Simulation summary

In3Ga2Al2As7 (space group I-4m2) / DD-PBE0+SOC / theoretical smallest direct gap 0.678 eV
KHg2InSe4 (space group I222) / RS-DDH / theoretical smallest direct gap 2.598 eV
B2Al4P5As (space group No. 156), (0001) plane strained biaxially by +1.5%, remaining dimensions unchanged / DFT (PBEsol) / theoretical smallest direct gap 0.560 eV
ZnO (space group F-43m), +1.6% biaxial strain in the (110) plane, other dimensions held / vdW-DF2 / theoretical smallest direct gap 0.525 eV [measured: unstrained ZnO (zinc blende, F-43m): band gap 3.27 eV]
ordered Mg0.5Zn0.5O (space group No. 160), 2.5 GPa / MGGAC / theoretical smallest direct gap 2.406 eV [measured: Mg0.5Zn0.5O (alloy, P63mc): band gap 4.5 eV (film)]
WO2 (space group R3m) / HSE06+D3(BJ) / theoretical smallest direct gap 2.343 eV
MgBi2S6 (space group C2/m) / B1WC / theoretical smallest direct gap 1.457 eV
Rb2TlAsO4 (space group No. 44) / HSE06 hybrid DFT / theoretical smallest direct gap 4.920 eV